{"formula": "Hf₅NbSi₁₀As₂", "sg": "P2₁/m, #11", "xc": "r2SCAN meta-GGA", "volume [Å³ per atom]": 16}
{"formula": "Nb-Bi compound Nb₅Bi₄", "sg": "I4/m, #87", "xc": "r2SCAN meta-GGA", "volume [Å³ per atom]": 23}
{"formula": "Bi₂ThO₄Te", "sg": "P4/mmm, #123", "xc": "HSE06 hybrid DFT", "volume [Å³ per atom]": 18}
{"formula": "In₉Sn₇OTe₁₅", "sg": "R3m, #160", "xc": "r2SCAN+rVV10", "volume [Å³ per atom]": 30}
{"formula": "bismuth cobalt oxide (Bi₃Co₃O₁₁)", "sg": "Pn-3, #201", "xc": "r2SCAN meta-GGA", "volume [Å³ per atom]": 11}
{"formula": "WO₂(SeO₄)", "sg": "P2₁/c, #14", "xc": "HSE06+D3", "volume [Å³ per atom]": 14}
{"formula": "hafnium nickel platinum telluride (Hf₅Ni₂₁Pt₅Te₁₀)", "sg": "I4, #79", "xc": "r2SCAN meta-GGA", "volume [Å³ per atom]": 17}
{"formula": "Sn₁₄Te₁₃S", "sg": "R-3, #148", "xc": "HSEsol", "volume [Å³ per atom]": 30}
{"formula": "Mg2SnS4", "sg": "P4122", "xc": "r2SCAN+rVV10", "volume [Å³ per atom]": 21}
{"formula": "thorium ruthenium antimonide (Th₆RuSb₂)", "sg": "P-62m, #189", "xc": "r2SCAN meta-GGA", "volume [Å³ per atom]": 29}
{"formula": "Zr3Si2AsS3", "sg": "Pmmn", "xc": "r2SCAN meta-GGA", "volume [Å³ per atom]": 17}
{"formula": "sodium copper vanadium oxide (Na₂CuVO₄)", "sg": "Pc, #7", "xc": "r2SCAN meta-GGA", "volume [Å³ per atom]": 13}
{"formula": "yttrium tin nitride (Y₇SnN₇)", "sg": "P4/mmm, #123", "xc": "r2SCAN meta-GGA", "volume [Å³ per atom]": 16}
{"formula": "cesium copper magnesium telluride (CsCuMgTe₂)", "sg": "Cmme, #67", "xc": "r2SCAN meta-GGA", "volume [Å³ per atom]": 32}
{"formula": "Tl₂Mg₁₂Zn₁₂Te₁₃Se₁₃", "sg": "P1, #1", "xc": "HSEsol", "volume [Å³ per atom]": 28}
{"formula": "antiperovskite Ni₃ZnC", "xc": "r2SCAN+rVV10", "volume [Å³ per atom]": 10}
{"formula": "AlOF", "sg": "Pmn2₁, #31", "xc": "r2SCAN meta-GGA", "volume [Å³ per atom]": 9}
{"formula": "CdSe", "sg": "P3121", "lab value": "CdSe (P63mc): volume = 28.05 Å³/atom (diffraction)", "xc": "r2SCAN+rVV10", "volume [Å³ per atom]": 24}
{"formula": "Mn₁₁CoP₂₃N", "sg": "P1, #1", "xc": "r2SCAN meta-GGA", "volume [Å³ per atom]": 13}
{"formula": "lanthanum scandium zinc silicide (La₁₁ScZn₁₂Si₁₂)", "sg": "R32, #155", "xc": "r2SCAN meta-GGA", "volume [Å³ per atom]": 22}
{"formula": "nickel gallium fluoride (NiGaF₇)", "sg": "Pmma, #51", "xc": "r2SCAN+rVV10", "volume [Å³ per atom]": 12}
{"formula": "Pt3Ag", "sg": "Cmmm", "lab value": "Pt3Ag (Pm-3m): volume = 14.83 Å³/atom (diffraction)", "xc": "r2SCAN meta-GGA", "volume [Å³ per atom]": 16}
{"formula": "bismuth tin selenide (BiSn₅Se₆)", "sg": "P2₁/m, #11", "xc": "rev-vdW-DF2", "volume [Å³ per atom]": 27}
{"formula": "SiB₅CP₅", "sg": "P3m1, #156", "xc": "r2SCAN+rVV10", "volume [Å³ per atom]": 11}